Simulation summary

We ran MS2 on Al5C3N (P63/mmc) (under uniaxial strain of +2% in the [0001] direction) and found that its theoretical lowest direct bandgap is 2.397 eV.
We ran PBE0@PBE on ordered W0.5Mo0.5O3 (Pm) (under uniaxial strain of +2.4% in the [010] direction) and found that its theoretical lowest direct bandgap is 4.347 eV.
We ran HSE06@PBE on ordered Ge0.5Si0.5O2 (C2) (under uniaxial strain of -1.5% in the [001] direction) and found that its theoretical lowest direct bandgap is 6.228 eV.
We ran HSE06@PBE on HfGeSi2O8 (Cmm2) and found that its theoretical lowest direct bandgap is 4.601 eV.
We ran RPBE on a 2D form of GeS and found that its theoretical lowest direct bandgap is 2.083 eV.
We ran GW (G0W0 from PBEsol) on GaB2N3 (Imm2) (-0.8% biaxial strain in the (001) plane) and found that its theoretical lowest direct bandgap is 4.612 eV.
We ran HSE06@PBE on ordered Mg0.5Zn0.5Te (P3m1) (biaxially strained by +4.5% in the (11-20) plane, cell otherwise fixed) and found that its theoretical lowest direct bandgap is 1.715 eV.
When alpha-AlLiO2 (under uniaxial strain of +2.4% in the [1-100] direction) is calculated with SCAN, the theoretical lowest direct bandgap is 6.793 eV.
When a 2D form of GaSe (ε = +1.6% along the shortest lattice translation, zero transverse strain) is calculated with HSEsol, the theoretical lowest direct bandgap is 2.890 eV.
We ran HSE06 on AgI (F-43m) ((001)-plane biaxial strain: -3%) and found that its theoretical lowest direct bandgap is 2.456 eV. Measurements on unstrained AgI (zincblende, F-43m) find a band gap of 2.8 eV.
We ran PBE0@PBE on AgInP2O6 (C2) and found that its theoretical lowest direct bandgap is 4.062 eV.
We ran r²SCAN+D3(BJ) on Mg3P2 (Pn-3m) and found that its theoretical lowest direct bandgap is 1.524 eV. When Mg3P2 (Ia-3) is measured, the band gap is 1.6 eV (approximate value).
We ran PBEsol on Al3Ga4ScN8 (Pm) (under uniaxial strain of -1% in the [100] direction) and found that its theoretical lowest direct bandgap is 2.689 eV.
We ran PBEsol on TiZrSr2O6 (P4/mmm) (at p = 15 GPa) and found that its theoretical lowest direct bandgap is 2.559 eV.
We ran PBE on GeSi2O6 (C222) (+1% biaxial strain in the (001) plane, other dimensions held) and found that its theoretical lowest direct bandgap is 4.527 eV.
When SnGeSi2O8 (Pmmm) is calculated with PBEsol, the theoretical lowest direct bandgap is 2.328 eV.
When Ga4TeSe2S (P3m1) ((0001)-plane biaxial strain: -3%) is calculated with HSE06, the theoretical lowest direct bandgap is 1.329 eV.
When ordered Ge0.25Si0.75O2 (Pmmm) (at p = 15 GPa) is calculated with GLLB-SC, the theoretical lowest direct bandgap is 7.241 eV.
We ran PBEsol on wurtzite ZnS (P63mc) and found that its theoretical lowest direct bandgap is 2.164 eV. When it is measured, the band gap is 3.91 eV (2H, 2 K, gap at Gamma).
We ran mBJ on HfGeO4 (P21212) and found that its theoretical lowest direct bandgap is 4.849 eV.
We ran GW (G0W0 from PBE) on rock-salt MgS and found that its theoretical lowest direct bandgap is 5.035 eV.
We ran PBE0@PBE on a 2D form of PdPtS4 and found that its theoretical lowest direct bandgap is 2.665 eV.
When Sr2HfSnO6 (P4/mmm) (at 6 GPa) is calculated with PBE, the theoretical lowest direct bandgap is 4.181 eV.
When a sheet of WMoSe4 (-1% biaxial strain in its plane) is calculated with PW91, the theoretical lowest direct bandgap is 1.518 eV.
We ran PBE0 on ordered In0.5Ga0.5N (P3m1) (cell parameters taken from InScN2) and found that its theoretical lowest direct bandgap is 1.675 eV. As measured, In0.5Ga0.5N (alloy, wurtzite, P63mc) has a band gap of 1.75 eV (film, 295 K, optical absorption).
When ordered Ga0.5Sc0.5N (P-6m2) (cell parameters taken from GaAlN2) is calculated with PBE, the theoretical lowest direct bandgap is 1.440 eV.
When ZrTiO4 (P21/m) is calculated with HSE06, the theoretical lowest direct bandgap is 4.577 eV. When ZrTiO4 (alloy, Pbcn) is measured, the band gap is 3.65 eV (diffuse reflectance at room temperature).
When SnF2 (P41212) (under uniaxial strain of +0.8% in the [100] direction) is calculated with WC, the theoretical lowest direct bandgap is 3.786 eV.
When Y2O2Se (I4/mmm) is calculated with PBEsol, the theoretical lowest direct bandgap is 2.461 eV.
When SnHf3O8 (P-4m2) is calculated with PBE+rVV10L, the theoretical lowest direct bandgap is 2.624 eV.
We ran PBEsol on Cd3Zn2Se5 (R3m) (+1.5% biaxial strain in the (11-20) plane, other dimensions held) and found that its theoretical lowest direct bandgap is 0.436 eV. As measured, Cd0.6Zn0.4Se (alloy, hexagonal wurtzite, P63mc) has a band gap of 2.2 eV (film, 300 K, optical transmission).
We ran GW (G0W0 from PBE) on TaScO4 (P-4m2) and found that its theoretical lowest direct bandgap is 4.227 eV.